First-principles data

compound; symmetry; system; experiment; functional; remark; result
SnAlAg6Mg8; #139; -; -; HSE06; -; energy of formation -0.17 eV/atom
EuPt; Cmcm; -; -; PET-OMat-S (machine-learned potential); without LO-TO splitting; top optical phonon 114 cm-1
FeLa2LiO6; #148; +1.5% uniaxial deformation along [0001]; -; r²SCAN; not the ground state; volume 11.3 Å³/atom
Al4Ga2As5P; #156; -; -; r2SCAN+SOC; -; calculated smallest direct gap 1.405 eV
Ge2N2O; #36; +2% uniaxial deformation along [010]; -; PBEsol; without LO-TO splitting; top optical phonon 882 cm-1
Co2TaMg; #225; lattice parameters set to MgTaRu2 values; -; HSE06; doubtful: the cells may be in different spin or electronic states, so their differences needn't come from the stated change; "density of states within about 0.2 eV of the Fermi level 0.530 states/eV per atom; spin polarisation near the Fermi level 4.80 %"
Pd4Pt2ZrHf; #123; under biaxial strain of +1.6% in the (110) plane; -; SCAN; doubtful: the average over energy may be far from the value at the Fermi level itself, and can even change the other way; density of states within about 0.2 eV of the Fermi level 0.208 states/eV per atom
C4H12Sn; Pnma; -; -; r2SCAN+D3(BJ); -; volume 9.8 Å³/atom
C2H4S2; #33; +1.5% shear deformation between [010] and [100]; -; r2SCAN+D3(BJ); -; shear stress 0.028 GPa
Ti2W2Cu3; P3m1; -; -; WC; -; density of states within about 0.2 eV of the Fermi level 0.816 states/eV per atom
AlMg5Ag4; #123; -; -; PBEsol; -; energy of formation -0.19 eV/atom
PdMn4Sc5; #123; -; -; r²SCAN; -; net moment 1.32 μB/atom
Ni4Pt3Co2Mn3; #10; +3.38% shear deformation between [100] and [010]; -; r²SCAN; -; net moment 1.56 μB/atom
PtCo5MoTi; #25; -; -; r²SCAN; -; elastic Debye temperature 535.5 K
Ge7Se6Te; #12; at 6 gigapascals; -; GAM; doubtful: the gap is so narrow that the bands may be crossed or inverted; calculated smallest direct gap 0.119 eV
CuLaCdAsP; #8; -; -; PET-OMAD-S (machine-learned potential); without LO-TO splitting; top optical phonon 299 cm-1
COTe; #160; -1% uniaxial deformation along [11-20]; -; r2SCAN+D3(BJ); doubtful; mean electron mass 1.07 m_e
Zr3SnSe2Te6; P2/m; -; -; rev-vdW-DF2; -; energy of formation -0.79 eV/atom
Bi4Ti4Cd3Mg; #38; -; -; PET-OMat-S (machine-learned potential); -; "shear modulus (Hill average) 24.64 GPa; Young's modulus (Hill average) 64.93 GPa; Poisson's ratio (Hill average) 0.318; longitudinal speed of sound in a polycrystal 3.359 km/s; transverse speed of sound in a polycrystal 1.736 km/s; elastic Debye temperature 202.0 K"
1:2 ordered perovskite Nb2NiBa3O9; -; ε = -2.25% along [11-20], all other strain components zero; -; BEEF-vdW; -; calculated band gap 1.61 eV
PdIrSi; #129; lattice parameters set to IrNiSi values; -; LDA; -; density of states within about 0.2 eV of the Fermi level 0.553 states/eV per atom
fergusonite NbLuO4; #15; +4.5% equibiaxial strain in (001), other strain components zero; -; PBEsol; -; "onset of strong absorption (10 per μm) 4.196 eV; reflectance at 589 nm 15.91 %; refractive index at 589 nm 2.327; extinction coefficient at 589 nm 0.000; refractive index at 193 nm 2.569; extinction coefficient at 193 nm 0.929"
MoNb2Te6; #12; -; -; r2SCAN+rVV10; -; energy of formation -0.43 eV/atom
Sr2IrO4; P4/mmm; -1% biaxial strain in the (100) plane; unstrained Sr2IrO4 (I41/acd): volume = 13.89 Å³/atom (diffraction); r²SCAN; -; volume 16.2 Å³/atom